First-principles data

1. Ca2NbSnO6 (I4/m): DFT (r2SCAN) volume per atom 13 A^3/atom
2. In2AlN3 (P-3m1), at 8 GPa: DFT-PBE average electron effective mass 0.15 mₑ
3. SrTiO₃ (Pnma, No. 62), on the lattice of SrHfO3: DFT-PBEsol mean NN distance 2.191 Å, Ti-site bond length averaged over the 6 nearest neighbours 2.032 Å
4. IrCoNi₂Si₄ (Pm, No. 6), +3% biaxial strain in the (001) plane: WC density of states N(E) averaged over approximately E_F ± 0.2 eV 0.386 states/eV per atom
5. 24R-SiC (R3m), at 4 GPa: GFN1-xTB (tight binding) volume per atom 11 A^3/atom; vs experiment: SiC (24-layer polytype, R3m) at ambient pressure: volume 10.37 Å³/atom (diffraction)
6. LiCaGa₂ (F-43m, No. 216): DFT (LDA) (remark: doubtful: it includes the strain energy of another functional's geometry) ΔE_f -0.3 eV per atom
7. Sn5GeSi4 (R3m), +2% biaxial strain in the (11-20) plane: GFN1-xTB (tight binding) volume per atom 28 A^3/atom
8. Mo₃Ru₆Co (P3m1, No. 156), -2.25% biaxial strain in the (0001) plane: PET-OMat-S (machine-learned potential) strain energy per atom 23.62 meV atom⁻¹, ⟨σ_∥⟩ (tension positive) -12.59 GPa
9. Ge₃Hf₃N₈ (P-6, No. 174): PET-OMat-S (machine-learned potential) volume per atom 15 A^3/atom
10. ordered Si₂.₅Ge₀.₅N₄ (Cc, No. 9): revPBE+D3(BJ) average electron effective mass 0.60 mₑ
11. CuS (Fm-3m, No. 225): r²SCAN+D3(BJ) ΔE_f -0.2 eV per atom; vs experiment: CuS (P63/mmc): formation enthalpy -53.1 kJ/mol (298 K)
12. ordered Ca₀.₅Ba₀.₅HfO₃ (P4/mmm, No. 123): SevenNet-l3i5+D3(BJ) (machine-learned potential) wavenumber of the lowest-lying optical phonon at the Brillouin zone centre (negative if imaginary) -121.4 cm⁻¹